Computed values

| Formula | Space group | Case | Functional | Remark | Result | observed |
|---|---|---|---|---|---|---|
| NaAuC2 | P4/mmm, no. 123 | +2% biaxial strain in the (001) plane, other dimensions held | DFT-HSE06 | - | theoretical smallest direct gap 2.284 eV; energy relative to the unstrained cell 2.187 meV/atom; mean in-plane stress, positive in tension 0.889 GPa | - |
| calcium tungstate | I4_1/a, no. 88 | +3% biaxial strain in the (100) plane | DFT-r2SCAN | - | theoretical smallest direct gap 4.413 eV | - |
| C28H30O2S2 | P-1, no. 2 | - | DFT (LDA) | - | theoretical smallest direct gap 0.861 eV | - |
| Rb2Al2BiAsH2 | Pm | - | N12-SX | - | theoretical smallest direct gap 1.968 eV | - |
| LuGaH4F2 | I4/mmm, no. 139 | - | DFT-r2SCAN | - | theoretical smallest direct gap 3.622 eV | - |
| Ga4AlBAs6 | P3m1 | -1% biaxial strain in the (11-20) plane | DFT-r2SCAN | - | theoretical smallest direct gap 0.201 eV | - |
| C2H6Cl5SeTa | Cmc21 | at 2 GPa | revM11 | - | theoretical smallest direct gap 8.514 eV | - |
| Zn6SSeTe4 | P3m1 | - | DFT-HSE06 | - | theoretical smallest direct gap 1.482 eV | - |
| InGaWO6 | P-31c, no. 163 | -1.5% uniaxial strain along [0001], other dimensions held | B3PW91 | - | theoretical smallest direct gap 4.615 eV | - |
| C10H18 | P2_1/c, no. 14 | at 1 GPa | TM | - | theoretical smallest direct gap 6.295 eV | - |
| Mg2Ga2S5 | P-3m1, no. 164 | +2% biaxial strain in the (0001) plane | r2SCAN+D3(BJ) | - | theoretical smallest direct gap 1.654 eV | - |
| tellurium dioxide | Aea2, no. 41 | - | HSE06+D3(BJ) | doubtful | theoretical smallest direct gap 1.507 eV | TeO2 (alpha-TeO2 (paratellurite), P41212): smallest direct gap 3.79 eV (powder, diffuse reflectance spectroscopy) |
| C8H4As2 | P2_1/c, no. 14 | at 2 GPa | HSE06+D3 | - | theoretical smallest direct gap 1.851 eV | - |
| BaY2N2 | I4/mmm, no. 139 | - | DFT-HSE06 | - | theoretical smallest direct gap 0.181 eV | - |
| calcium stannate | R-3, no. 148 | - | AK13 | - | theoretical smallest direct gap 4.733 eV | - |
| C6H14Fe2N4O4Se2 | P-1 | - | LDA+U | - | theoretical smallest direct gap 1.662 eV | - |
| Ca2HgO3 | Immm, no. 71 | - | DFT-HSE06 | - | theoretical smallest direct gap 2.680 eV | - |
| HgZn4S2Se3 | R3m, no. 160 | -1.6% biaxial strain in the (10-10) plane | DFT-PBEsol | - | theoretical smallest direct gap 0.754 eV | - |
| PbHg4Te5 | I-4m2, no. 119 | - | vdW-DF3-opt2 | doubtful: the gap is so narrow that the bands may be crossed or inverted | theoretical smallest direct gap 0.036 eV | - |
| MgB4 | Pnma | +3.6% biaxial strain in the (001) plane, other dimensions held | r2SCANh | - | theoretical smallest direct gap 1.008 eV | - |
| SrGe2I6 | C2/m, no. 12 | +2% biaxial strain in the (001) plane | B3LYP | - | theoretical smallest direct gap 3.481 eV | - |
| Na2LiCa6N3Te3 | C2/m, no. 12 | on the lattice of Na2LiCa6N3Se3 | DFT-HSE06 | - | theoretical smallest direct gap 1.038 eV | - |
| Ba4Nb2O9 | P6_3/m, no. 176 | - | DFT (LDA) | - | theoretical smallest direct gap 3.609 eV | - |
| wurtzite cadmium telluride | P6_3mc, no. 186 | - | r2SCANh | - | theoretical smallest direct gap 1.690 eV | CdTe (P63mc): band gap 1.47 eV (film, UV-Vis absorption) |
| Cu2BiSbS2Cl4 | Amm2, no. 38 | - | B3PW91 | - | theoretical smallest direct gap 1.847 eV; median energy of the optical transitions 6.353 eV | - |
| silver thiogallate | P3m1, no. 156 | +3% uniaxial strain along [11-20] | QSGW | - | theoretical smallest direct gap 2.289 eV | unstrained AgGaS2 (chalcopyrite, I-42d): band gap 2.55 eV |
| BaSrCl4 | P4/mmm, no. 123 | - | r2SCANh | - | theoretical smallest direct gap 6.421 eV | - |
| In3AlAs2Sb2 | P3m1, no. 156 | - | PBEsol0 | - | theoretical smallest direct gap 0.441 eV | - |
| C26H18N4Ni | Cmc21 | at 2 GPa | revPBE0 | doubtful: the k-mesh, or the interpolation on it, may be too coarse | theoretical smallest direct gap 2.606 eV | - |
| Ba6SnO8 | Fm-3m, no. 225 | +3% biaxial strain in the (001) plane, other dimensions held | DFT-HSE06 | - | theoretical smallest direct gap 2.789 eV; mean in-plane stress, positive in tension 4.596 GPa | - |
| α-CO | P213 | -3.6% uniaxial strain along [001] | HSE06+D3 | doubtful: the cells may differ in a second way, such as a distortion that only some of them made, so their differences needn't come from the stated change | theoretical smallest direct gap 7.945 eV | - |
| AuAlS2 | P4_2/m, no. 84 | - | DFT-HSE06 | - | theoretical smallest direct gap 4.828 eV; shear modulus (Hill average) 5.96 GPa; Young's modulus (Hill average) 14.38 GPa; elastic constant C11 13.78 GPa; elastic constant C12 -3.56 GPa; elastic constant C13 4.77 GPa | - |